hexagonal ordered W0.8Mo0.2N (P-6m2, hexagonal), (0001)-plane biaxial strain: +1%
functional: GGA-PBEsol
cell length a: 2.874 Å
cell length c: 14.26 Å
theoretical density: 14.68 g/cc
average distance from each atom to its closest neighbor: 2.177 Å
minimum distance from N to its nearest neighbors: 2.152 Å
maximum distance from N to its first-shell neighbors: 2.215 Å

monoclinic GeSi2N4 (P2_1/m, monoclinic), uniaxial strain ε = +0.5% along [001]
functional: GGA-PBE
cell length a: 7.785 Å
b lattice parameter: 2.981 Å
cell length c: 7.858 Å
theoretical density: 3.880 g/cc
average distance from each atom to its closest neighbor: 1.758 Å
minimum distance from N to its nearest neighbors: 1.740 Å

monoclinic ordered Mg0.25Cd0.5Zn0.25Te (Cm, monoclinic), (001)-plane biaxial strain: +1%
functional: GGA-PBE
cell length a: 15.35 Å
b lattice parameter: 4.626 Å
cell length c: 7.896 Å
theoretical density: 4.969 g/cc
average distance from each atom to its closest neighbor: 2.774 Å
minimum distance from Cd to its nearest neighbors: 2.847 Å

trigonal ordered CuIn0.5Ga0.5O2 (P-3m1, trigonal)
functional: GGA-PBE
cell length a: 3.186 Å
cell length c: 11.64 Å
theoretical density: 6.092 g/cc
average distance from each atom to its closest neighbor: 1.922 Å

orthorhombic SiTeO4 (Cmmm, orthorhombic), at 15 GPa
functional: GGA-PBE
cell length a: 6.605 Å
b lattice parameter: 6.563 Å
cell length c: 2.905 Å
theoretical density: 5.795 g/cc
average distance from each atom to its closest neighbor: 1.841 Å
minimum distance from O to its nearest neighbors: 1.742 Å

orthorhombic Ca2ZrSnO6 (Pmm2, orthorhombic)
functional: GGA-PBEsol
cell length a: 4.030 Å
b lattice parameter: 8.060 Å
cell length c: 4.206 Å
theoretical density: 4.692 g/cc
average distance from each atom to its closest neighbor: 2.091 Å

rhombohedral PbBi6Te10 (R-3m, rhombohedral)
functional: PBE+D3(BJ)
cell length a: 4.405 Å
cell length c: 102.2 Å
theoretical density: 7.942 g/cc
average distance from each atom to its closest neighbor: 3.115 Å
measured: a = 4.401, c = 102.538 Å (powder X-ray diffraction)

MnSe2O6 (P21/c), +1.5% uniaxial strain along [001]
functional: r²SCAN
cell length a: 5.088 Å
b lattice parameter: 6.694 Å
cell length c: 8.941 Å
theoretical density: 4.078 g/cc
average distance from each atom to its closest neighbor: 1.743 Å
minimum distance from Se to its nearest neighbors: 1.719 Å
measured: MnSe2O6 (P21/c): a = 5.061, b = 6.66 Å (single crystal, single-crystal X-ray diffraction, on the paper's own axes)

3R-WS2, uniaxial strain ε = +1.6% along [11-20]
functional: PBE+D3(BJ)
cell length a: 3.162 Å
cell length c: 18.05 Å
theoretical density: 7.831 g/cc
average distance from each atom to its closest neighbor: 2.403 Å
minimum distance from W to its nearest neighbors: 2.403 Å
maximum distance from W to its first-shell neighbors: 2.416 Å
measured: unstrained WS2 (3R, R3m): a = 3.149, c = 18.434 Å, density = 7.73 g/cm³

tetragonal CdSnMgO3 (P4mm, tetragonal), at 6 GPa
functional: PBE+D3(BJ)
cell length a: 3.907 Å
cell length c: 10.23 Å
theoretical density: 6.451 g/cc
average distance from each atom to its closest neighbor: 2.103 Å
minimum distance from O to its nearest neighbors: 1.955 Å
maximum distance from O to its first-shell neighbors: 2.287 Å

tetragonal LaBiAl2O6 (I-42m, tetragonal)
functional: GGA-PBEsol
cell length a: 5.312 Å
cell length c: 7.609 Å
theoretical density: 7.700 g/cc
average distance from each atom to its closest neighbor: 2.016 Å

orthorhombic TiTaMo2 (Imm2, orthorhombic), (100)-plane biaxial strain: +3%
functional: GGA-PBEsol
cell length a: 3.087 Å
b lattice parameter: 4.572 Å
cell length c: 9.364 Å
theoretical density: 10.57 g/cc
average distance from each atom to its closest neighbor: 2.721 Å
minimum distance from Mo to its nearest neighbors: 2.680 Å

orthorhombic InMn3Al2O9 (Cmc2_1, orthorhombic)
functional: PBE+U
cell length a: 9.787 Å
b lattice parameter: 5.731 Å
cell length c: 11.51 Å

ε-Ag3Sn (Pmmn), +1.6% biaxial strain in the (001) plane
functional: GGA-PBEsol
cell length a: 4.864 Å
b lattice parameter: 6.025 Å
cell length c: 5.038 Å
theoretical density: 9.950 g/cc
average distance from each atom to its closest neighbor: 2.900 Å
minimum distance from Ag to its nearest neighbors: 2.896 Å
measured: Ag3Sn (Pmmn): a = 4.78, b = 5.968, c = 5.184 Å (diffraction, on the paper's own axes); unstrained Ag3Sn (Cu3Ti type (oP8), Pmmn): density = 9.93 g/cm³

δ-TiN, at 3 GPa
functional: GGA-PBEsol
cell length a: 4.191 Å
theoretical density: 5.583 g/cc
average distance from each atom to its closest neighbor: 2.095 Å
minimum distance from N to its nearest neighbors: 2.095 Å
maximum distance from N to its first-shell neighbors: 2.095 Å
relative volume change: -0.966 %
measured: TiN (cubic, Fm-3m) at ambient pressure: density = 5.4 g/cm³ (293 K); TiN (rock-salt (NaCl type), Fm-3m) at ambient pressure: a = 4.241 Å (298 K, X-ray diffraction)

orthorhombic Hf2TiSiO8 (Cmm2, orthorhombic), (100)-plane biaxial strain: +1%
functional: GGA-PBE
cell length a: 6.534 Å
b lattice parameter: 6.682 Å
cell length c: 6.169 Å
theoretical density: 6.917 g/cc
average distance from each atom to its closest neighbor: 1.922 Å
minimum distance from Si to its nearest neighbors: 1.807 Å